LuScTa2Se8 (Cm) | DFT-HSE06 | calculated electronic band gap: 1.2 eV
Zr2NSe (P4/mmm) | MS2 | calculated electronic band gap: 0.0 eV
chalcopyrite CuGaSe2 | DFT-r2SCAN | calculated electronic band gap: 0.6 eV; vs measured: band gap 1.68 eV (chalcopyrite, 300 K)
Sc5In2N7 (R-3m), biaxial ε∥ = +2.25%, (0001) plane | DFT-r2SCAN | calculated electronic band gap: 1.2 eV
Ta2O5 (Pmmn), biaxial ε∥ = +0.75%, (001) plane | DFT-HSE06 | calculated electronic band gap: 3.6 eV; vs measured: unstrained Ta2O5 (phase not stated): band gap 4.2 eV (300 K)
ZnIn2S4, freestanding sheet | HSE06+D3(BJ) | calculated electronic band gap: 0.2 eV
CaH2O2 (P-3m1), biaxial ε∥ = +4.5%, (0001) plane | r²SCAN+D4 | calculated electronic band gap: 4.5 eV
TaVMoO8 (P1), P1-ordered, unlike-pair fraction 80% | PBE0 (remark: doubtful: the cells may differ in a second way, such as a distortion that only some of them made, so their differences needn't come from the stated change) | calculated electronic band gap: 3.5 eV
Cu2GaScO4 (P-3m1) | WC | calculated electronic band gap: 1.0 eV
TaNbO5 (Pmm2) | DFT-PBEsol | calculated electronic band gap: 1.5 eV
SiGe (Pm), -3% uniaxial strain along [001] | HSEsol (remark: doubtful: the step to a band edge, which was taken from another method's bands, may not hold here) | calculated electronic band gap: 0.6 eV; vs measured: Si0.5Ge0.5 (alloy, amorphous): optical gap 1.43 eV (film, hydrogenated a-Si,Ge:H, about 50 at.% Ge, magnetron sputtered, Tauc plot)
MgCl2 (Pnnm) | DFT-PBEsol | calculated electronic band gap: 4.8 eV; vs measured: MgCl2 (R-3m): band gap 9.2 eV
Cr4N3 (I4/mmm) | DFT-PBEsol (remark: doubtful) | calculated electronic band gap: 0.0 eV
LuDyFe4 (F-43m), biaxial ε∥ = +1.2%, (001) plane | DFT-PBEsol | calculated electronic band gap: 0.0 eV
Mo3S4Se2, sheet | DFT-HSE06 | calculated electronic band gap: 2.3 eV
Li2TaNbO6 (R3), -0.75% biaxial strain in the (0001) plane | DFT-PBE | calculated electronic band gap: 3.5 eV
Ge5Si9 (R3m), -1.5% biaxial strain in the (10-10) plane | DFT-PBE | calculated electronic band gap: 0.2 eV
LuInGa2O6 (R3) | DFT-PBE | calculated electronic band gap: 2.7 eV
InGaN2 (P3m1), constrained to the InAlN2 lattice | DFT-PBE | calculated electronic band gap: 0.5 eV; vs measured: In0.5Ga0.5N (alloy, wurtzite, P63mc): band gap 1.75 eV (film, 295 K, optical absorption)
K2BaSnO4 (C2/m), +2.4% biaxial strain in the (100) plane | HSE06@PBE | calculated electronic band gap: 3.1 eV
LiAgS2 (Pnnm), uniaxial strain ∥ [001]: +1.5%, transverse dimensions constant | DFT (LDA) | calculated electronic band gap: 0.3 eV
In2SeS (P-6m2), ε_biax = +1.5% in the (0001) plane, all other strains zero | PBEsol+D3(BJ) | calculated electronic band gap: 0.2 eV
InAlPBi (R3m) | DFT-HSE06 | calculated electronic band gap: 0.0 eV
Ga8P5Bi2Sb (R3m) | PW91 | calculated electronic band gap: 0.0 eV
InSi2N (P6_3/mmc) | DFT-PBE | calculated electronic band gap: 0.0 eV
Al4Sb3As (Amm2) | GLLB-SC | calculated electronic band gap: 1.2 eV
GaAlSb2 (P-4m2) | DFT-r2SCAN | calculated electronic band gap: 0.7 eV
Ga2SeS (P-6m2) | GW (G0W0 from PBE) | calculated electronic band gap: 2.1 eV
RbCOF3 (P21/c) | DFT-HSE06 | calculated electronic band gap: 8.2 eV
Pb2SSe (P4/mmm), biaxial ε∥ = -2.4%, (110) plane | DFT-HSE06 | calculated electronic band gap: 0.2 eV; vs measured: unstrained PbS0.5Se0.5 (alloy, Fm-3m): band gap 0.33 eV (300 K)
Hf2Si2SeS (P4mm), uniaxial strain ∥ [001]: +1.5%, transverse dimensions constant | rev-vdW-DF2 | calculated electronic band gap: 0.0 eV
PbBrI (R3m), -1.2% biaxial strain in the (0001) plane | HSE06@PBE | calculated electronic band gap: 3.1 eV